Computed values

- GaSF (R3m): DD-RSH-CAM computed direct band gap 5.761 eV
- MgYScNi2 (I-4m2), on the lattice of MgYScPt2: mBEEF computed band gap 0.0 eV
- In3GaAlSb5 (R3m), +3% shear strain between [0001] and [1-100]: r2SCAN computed band gap 0.0 eV
- cubic CsCdCl3 (Pm-3m): BLYP computed band gap 1.4 eV; vs lab value: CsCdCl3 (P63/mmc): optical gap = 4.75 eV (optical absorption)
- TiRh2Li (P4/mmm), on the lattice of TiRh2Zn: HSEsol electronic density of states near the Fermi level (within about 0.2 eV) 0.334 states/eV per atom, average vF 6.928 10⁵ m/s
- CaTlSbBr6 (P312): PET-OMAD-S (machine-learned potential) volume 36 Å³ per atom
- AlB4N5 (I-4): GFN1-xTB (tight binding) bulk modulus 298 GPa
- MgRuIn (Pmmm): r2SCAN-L electronic density of states near the Fermi level (within about 0.2 eV) 0.683 states/eV per atom, average vF 4.221 10⁵ m/s